AlBNSb (R3m) was studied in PET-OMat-S (machine-learned potential) (remark: without LO-TO splitting), where its maximum zone-center phonon frequency (no LO-TO splitting) equals 804 cm^-1. NaLiSc2Hf4O12 (Pm) was studied in MACE-MPA-0 (machine-learned potential) (remark: without LO-TO splitting), where its maximum zone-center phonon frequency (no LO-TO splitting) equals 766 cm^-1. alpha-cristobalite germania (P4_12_12) was studied in PBEsol+D3(BJ) (remark: without LO-TO splitting), where its maximum zone-center phonon frequency (no LO-TO splitting) equals 839 cm^-1. In the lab, GeO2 (rutile, P42/mnm) shows a highest zone-centre phonon of 870 cm⁻¹ (B2g Raman). Gd2ScAlO6 (P4/mmm) was studied in MACE-MPA-0 (machine-learned potential) (remark: without LO-TO splitting), where its maximum zone-center phonon frequency (no LO-TO splitting) equals 787 cm^-1. Within MACE-MPA-0+D3(BJ) (machine-learned potential), Cs2CuInI6 (Fm-3m) (at 1 GPa) (remark: without LO-TO splitting) is found to have a maximum zone-center phonon frequency (no LO-TO splitting) of 136 cm^-1. Within DFT-PBEsol, CaZrO2S (P4/mmm) (remark: without LO-TO splitting) is found to have a maximum zone-center phonon frequency (no LO-TO splitting) of 526 cm^-1. cubic perovskite calcium zirconium oxide (at 4.5 GPa) was studied in rigid-ion Morse (force field) (remark: without LO-TO splitting), where its maximum zone-center phonon frequency (no LO-TO splitting) equals 975 cm^-1. Within PET-OMat-S (machine-learned potential), wurtzite InSb (P63mc) (+1.5% shear strain between [0001] and [11-20]) (remark: without LO-TO splitting) is found to have a maximum zone-center phonon frequency (no LO-TO splitting) of 163 cm^-1. Experimentally, unstrained InSb (zincblende, F-43m) has a highest zone-centre phonon of 179.6 cm⁻¹ (300 K, polarized micro-Raman). SrReH9 (P6_3/mmc) was studied in PET-OMat-S+D3(BJ) (machine-learned potential) (remark: without LO-TO splitting), where its maximum zone-center phonon frequency (no LO-TO splitting) equals 2145 cm^-1. Within PET-MAD-S 1.6 (machine-learned potential), W2In2BC (Amm2) (remark: without LO-TO splitting) is found to have a maximum zone-center phonon frequency (no LO-TO splitting) of 637 cm^-1. In3AsSb2 (I-4m2) (+1.5% biaxial strain in the (001) plane) was studied in PET-MAD-S 1.6 (machine-learned potential) (remark: without LO-TO splitting), where its maximum zone-center phonon frequency (no LO-TO splitting) equals 192 cm^-1. Within DFT-r2SCAN, SrAl2Si2 (P-3m1) (remark: without LO-TO splitting) is found to have a maximum zone-center phonon frequency (no LO-TO splitting) of 374 cm^-1.